Simulation summary

Q: What does PET-OMat-S (machine-learned potential) give for tetragonal SmRh$_2$InBi (I4mm, No. 107)?
A: The compression modulus is 66 GPa.

Q: What does SevenNet-l3i5+D3(BJ) (machine-learned potential) give for hexagonal InGa$_2$N$_3$ (P6$_3$mc, No. 186)?
A: The compression modulus is 155 GPa.

Measurements on AlN (Fm-3m) find a bulk modulus of 221 GPa (rock-salt, high-pressure phase, zero-pressure value, energy-dispersive XRD).
Task: estimate the GGA-PBE result for AlN (Fm-3m).
Answer: compression modulus 246 GPa

Q: What does GGA-PBEsol give for rhombohedral ScBi$_2$AlO$_6$ (R$\bar{3}$, No. 148)?
A: The compression modulus is 127 GPa.

In the lab, CoAl (Pm-3m) shows a bulk modulus of 162 GPa (CsCl type).
Q: What does GGA-PBE give for CsCl-type cobalt aluminide?
A: The compression modulus is 180 GPa.

Task: estimate the MACE-MPA-0 (machine-learned potential) result for NdAuPb (P63mc).
Answer: compression modulus 66 GPa

Q: What does PET-MAD-S 1.6 (machine-learned potential) give for trigonal Al$_3$As$_2$Sb (P3m1, No. 156)?
A: The compression modulus is 61 GPa.

Task: estimate the GFN1-xTB (tight binding) result for trigonal In$_2$AlP$_2$As (P3m1, No. 156).
Answer: compression modulus 63 GPa

Q: What does SevenNet-0 (machine-learned potential) give for Sn2PbSeTe2 (P3m1)?
A: The compression modulus is 39 GPa.

Task: estimate the PET-OMat-S (machine-learned potential) result for tetragonal TiWNi$_2$ (P4/mmm, No. 123).
Answer: compression modulus 191 GPa

Task: estimate the PET-OMAD-S (machine-learned potential) result for ZrVN2 (R-3m).
Answer: compression modulus 270 GPa

Q: What does LDA give for tetragonal Ge$_3$C (P$\bar{4}$m2, No. 115)?
A: The compression modulus is 101 GPa.

Q: What does SevenNet-0 (machine-learned potential) give for orthorhombic MnIrCoNi$_5$ (Pmmm, No. 47)?
A: The compression modulus is 193 GPa.

Task: estimate the MACE-MPA-0 (machine-learned potential) result for trigonal Cd$_5$HgS$_3$Se$_3$ (P3m1, No. 156).
Answer: compression modulus 44 GPa

Q: What does SevenNet-l3i5 (machine-learned potential) give for LiFeS2O8 (C2/m)?
A: The compression modulus is 30 GPa.

Task: estimate the PET-OMat-S (machine-learned potential) result for trigonal HfTaNbC$_3$ (P$\bar{3}$m1, No. 164) (P$\bar{3}$m1 ordered phase, 33% dissimilar pairs).
Answer: compression modulus 275 GPa

Task: estimate the PET-OMAD-S (machine-learned potential) result for orthorhombic MgSiAs$_2$ (magnesium silicon arsenide) (Pna2$_1$, No. 33).
Answer: compression modulus 59 GPa

Task: estimate the PET-OMat-S (machine-learned potential) result for MnCoB (Pnma) (remark: not the ground state).
Answer: compression modulus 210 GPa

Experimentally, Cu2O (Pn-3m) has a bulk modulus of 111.96 GPa (Cu2O type, adiabatic, Hill average from single-crystal elastic constants, ultrasonic pulse).
Q: What does LDA give for cubic Cu$_2$O (copper(I) oxide) (Pn$\bar{3}$m, No. 224)?
A: The compression modulus is 147 GPa.

When Au (Fm-3m) is measured, the bulk modulus is 169 GPa (polycrystal, hard-drawn).
Q: What does revTPSS give for cubic Au (gold) (Fm$\bar{3}$m, No. 225)?
A: The compression modulus is 176 GPa.

Task: estimate the SevenNet-0+D3(BJ) (machine-learned potential) result for tetragonal KLaSn$_2$O$_6$ (P4/mmm, No. 123).
Answer: compression modulus 142 GPa

Q: What does MACE-MPA-0 (machine-learned potential) give for Y2Sc2InN5 (P1) (P1 order with 63% unlike pairs)?
A: The compression modulus is 173 GPa.

Q: What does MACE-MPA-0+D3(BJ) (machine-learned potential) give for trigonal Hg$_3$Zn$_3$STe$_5$ (P3m1, No. 156)?
A: The compression modulus is 46 GPa.

Q: What does r²SCAN give for 2H-Si$_{0.5}$Ge$_{0.5}$?
A: The compression modulus is 85 GPa.

Task: estimate the SevenNet-0 (machine-learned potential) result for trigonal Mg$_2$HgSeTe$_2$ (P3m1, No. 156).
Answer: compression modulus 36 GPa

Q: What does LDA give for tetragonal ordered Hg$_{0.5}$Mg$_{0.5}$Se$_{0.5}$Te$_{0.5}$ (P4/mmm, No. 123)?
A: The compression modulus is 64 GPa.

When BN (P63/mmc) is measured, the bulk modulus is 36.5 GPa (hexagonal (graphite-like), 300 K).
Task: estimate the LDA result for hexagonal BN (boron nitride) (P6$_3$/mmc, No. 194).
Answer: compression modulus 155 GPa

Q: What does PET-MAD-S 1.6 (machine-learned potential) give for rhombohedral Li$_4$AgI$_5$ (R$\bar{3}$m, No. 166)?
A: The compression modulus is 24 GPa.

Task: estimate the SevenNet-0 (machine-learned potential) result for cubic NbWCo$_4$ (F$\bar{4}$3m, No. 216).
Answer: compression modulus 234 GPa

Q: What does PBE+D4 give for trigonal BAlAsBi (P3m1, No. 156)?
A: The compression modulus is 72 GPa.

Task: estimate the SevenNet-l3i5 (machine-learned potential) result for tetragonal PbGe$_3$ (P$\bar{4}$m2, No. 115).
Answer: compression modulus 50 GPa

Experiment gives Ti3Al (P63/mmc) a bulk modulus of 113 GPa.
Task: estimate the MACE-MPA-0 (machine-learned potential) result for cubic Ti$_3$Al (trititanium aluminide) (Fm$\bar{3}$m, No. 225).
Answer: compression modulus 120 GPa